V2TiN3 in Immm by r2SCAN → ΔEf -1.5 eV/atom
In3ScS6 in R3 by r2SCAN+rVV10 → ΔEf -1.1 eV/atom
Mg2GeO4 in Fd-3m by r2SCAN+rVV10 → ΔEf -2.6 eV/atom
HgGeSe in P21/m by r2SCAN+rVV10 → ΔEf -0.1 eV/atom
Al4Au3Zr2 in P21/c, non-spin-polarized by r2SCAN → ΔEf -0.6 eV/atom
Al2Mo3N in P4132 by r2SCAN → ΔEf -0.3 eV/atom
ordered Bi4Ge2.5Si0.5O12 in I-4 by r2SCANh → ΔEf -1.7 eV/atom
Cu2BeSnS4 in I-4 by r2SCAN+rVV10 → ΔEf -0.6 eV/atom
La5Sb4S in I4/m by r2SCAN+rVV10 → ΔEf -1.7 eV/atom
Aurivillius-phase calcium bismuth tantalate in Cmc21 by HSE06 → ΔEf -2.4 eV/atom
RbAs in P212121 by r2SCAN → ΔEf -0.6 eV/atom
Sc4PS2 in Cmcm by r2SCAN → ΔEf -1.7 eV/atom
Cr3Si-type Nb3Sb by r2SCAN → ΔEf -0.4 eV/atom
HgZn11Mo12O48 in C2 by r2SCANh → ΔEf -1.9 eV/atom
RuY6O12 in R-3 by r2SCAN → ΔEf -3.3 eV/atom
Pb2AsTe4 in C2/m by r2SCAN+rVV10 → ΔEf -0.1 eV/atom
D022 tantalum trialuminide in I4/mmm by r2SCAN → ΔEf -0.4 eV/atom [observed: formation enthalpy = -26.1 kcal/mol (298 K)]
Rh7GaBa8F40 in P-1 by r2SCAN → ΔEf -2.9 eV/atom
PtErSi in Pnma by r2SCAN → ΔEf -1.3 eV/atom
Ti3Te2 in I4/mmm by r2SCAN+rVV10 → ΔEf -0.6 eV/atom
half-Heusler BiPdSc by r2SCAN+rVV10 → ΔEf -0.9 eV/atom
LiFeGeO4 in Imma by HSE06 → ΔEf -1.8 eV/atom
1T-MoS2 in P-3m1 by r2SCAN+D4 → ΔEf -0.7 eV/atom [observed: MoS2 (P63/mmc): formation enthalpy = -276 kJ/mol]
K3SbS4 in I-43m by r2SCAN → ΔEf -1.1 eV/atom